Simulation summary

Task: estimate the PBEsol+D3(BJ) result for Ga2AlN3 (I-4m2) (-1.5% biaxial strain in the (110) plane).
Answer: E(ε) − E(0) 4.136 meV per atom and average in-plane stress (σ_xx + σ_yy)/2 (tensile > 0) -4.152 GPa

Task: estimate the PBEsol+DMFT result for cubic perovskite BaNbO3 (Pm-3m).
Answer: long-time d-shell moment in the paramagnet (maximum over sites) 0.184 μ_B, largest instantaneous d-electron local moment 1.488 μ_B and quasiparticle mass enhancement 1.237

Task: estimate the PET-OMat-S+D3(BJ) (machine-learned potential) result for InAlP2 (P3m1) (at 4 GPa).
Answer: cell volume per atom 21.7 Å^3/atom

Q: What does r2SCAN give for BaAu2InS4 (I222)?
A: The cell volume per atom is 24.8 Å^3/atom.

Task: estimate the r2SCAN result for CdZn2STe2 (I-4m2) (-1.5% uniaxial strain along [001]).
Answer: lowest optical phonon frequency at Γ (imaginary shown as negative) 39.29 1/cm

Q: What does AM05 give for Li3Lu2ScTe6 (P-31m)?
A: The CBM effective mass is 0.46 m₀.

Q: What does HSE06 give for OsPSb (Pmn2_1)?
A: The calculated lowest direct band-gap energy E_dir is 1.647 eV.

Experimentally, CuTlSe2 (I-42d) has a formation enthalpy of -98 kJ/mol (at 298 K, by electromotive force measurements).
Q: What does PET-OMAD-S (machine-learned potential) give for CuTlSe2 (P-4m2)?
A: The formation energy is -0.20 eV atom⁻¹.

Q: What does r2SCAN give for ordered MgSiP0.5Sb1.5 (C2)?
A: The cell volume per atom is 27.5 Å^3/atom.

Task: estimate the HSE06 result for PtZnAg2 (P4mm) (on the lattice of PtAuAg2).
Answer: near-Fermi-level density of states (DOS, window half-width ≈ 0.2 eV) 0.246 states/eV per atom and mean Fermi speed 11.92 10⁵ m/s

Task: estimate the MACE-MPA-0 (machine-learned potential) result for CoGa2 (P4/mmm) (-1% biaxial strain in the (110) plane).
Answer: cell volume per atom 14.6 Å^3/atom

Task: estimate the PBEsol result for Ti2GaC (R-3m) (remark: without LO-TO splitting).
Answer: highest-frequency Γ mode without LO–TO splitting 662 1/cm

Experiment gives TaB (Cmcm) a volume of 11.21 Å³/atom (diffraction).
Q: What does BEEF-vdW give for TaB (Cmcm)?
A: The cell volume per atom is 11.4 Å^3/atom.

Q: What does r2SCAN+D3(BJ)-ATM give for ordered Si1.75Ge1.25P4 (P1) (remark: doubtful)?
A: The CBM effective mass is 0.62 m₀.

Q: What does r2SCAN give for SnGe6Si (I-4) (+2% biaxial strain in the (001) plane)?
A: The E(ε) − E(0) is 7.453 meV per atom and the average in-plane stress (σ_xx + σ_yy)/2 (tensile > 0) is 2.433 GPa.

Task: estimate the HSE06 result for CrB4 (Pnnm).
Answer: formation energy -0.14 eV atom⁻¹